Sb4SSeTe4 (Cm) by PBE+D3(BJ) (remark: doubtful: the gap is so narrow that the bands may be inverted) -> electron effective mass m* 0.24 mₑ
As4CdIn4Se (R3m) by DFT-PBE -> heat of formation -0.31 eV/atom
LaNaO6Zr2 (Imm2), Br at the O position (Br(O)) (site 2 of 3), 1-in-18 replacement by DFT-PBEsol -> computed max. energy gap near EF 3.489 eV, computed occupied-unoccupied gap 0.000 eV
Ge5Si4Sn (Cm) by optB88-vdW -> heat of formation 0.07 eV/atom
YTaC2 (R-3m), (11-20) surface, 6.5 Å film by DFT-PBE (remark: doubtful: it includes the strain energy of another functional's geometry) -> surface formation energy 2.32 J/m^2
epsilon-indium monoselenide, 2D form, 3-layer by PBE+D3(BJ) -> IP 5.48 eV
CoCu2 (I4/mmm), (001) facet, 11.0 Å slab by DFT (LDA) -> work function φ 4.96 eV
MoRe (R-3m) by DFT-PBE -> density of states N(E) averaged over approximately EF ± 0.2 eV 0.912 states/eV per atom, mean magnitude of the group velocity on the Fermi surface 6.336 10⁵ m/s
C4Si3Ti (P3m1), P at the C position (P(C)) (site 4 of 4), 1-in-16 replacement by HSE03 (remark: doubtful) -> total spin moment per cell 0.500 Bohr magnetons, largest local spin magnetic moment μ_spin 0.154 Bohr magnetons
AlGaPSb (P3m1) by DFT-PBEsol (remark: doubtful: the cell and its end members may not have kept one structure) -> excess enthalpy over a mechanical mixture of P3m1 GaAlP2 and P3m1 GaAlSb2 119.0 meV atom⁻¹
ZrTiO4 (Pmma) by DFT-HSE06 -> computed energy gap 3.57 eV [expt.: ZrTiO4 (alloy, Pbcn): band gap 3.65 eV (diffuse reflectance at room temperature)]
AsGaInSb (R3m), (11-20) facet, 8.8 Å slab by SevenNet-0 (machine-learned potential) -> surface formation energy 0.38 J/m^2
Bi2GaSbTe6 (Cm) by MACE-MPA-0 (machine-learned potential) -> bulk modulus 21 GPa
CaO6Sn2Sr (Fm-3m) by DFT-PBE -> Voigt–Reuss–Hill shear modulus 86.15 GPa, modulus of elasticity (Hill average) 215.7 GPa, frequency of the highest optical mode at Γ in the computed cell 798.4 1/cm, Poisson's ratio from the Hill-averaged bulk and shear moduli 0.252, polycrystalline longitudinal sound velocity 6.810 km s⁻¹, transverse sound velocity vt of the polycrystalline aggregate 3.923 km s⁻¹
Mn2V2O7 (manganese pyrovanadate) (C2/m), (010) facet, 12.8 Å slab by DFT-PBE -> net magnetic moment μ 0.91 μB/atom
Al2As2GaP (P3m1), neutral vacant Ga site (Vac(Ga)), 24-atom supercell, elemental reference states by PBEsol+D3(BJ) (remark: doubtful: it includes the strain energy of another functional's geometry) -> energy of formation 3.60 eV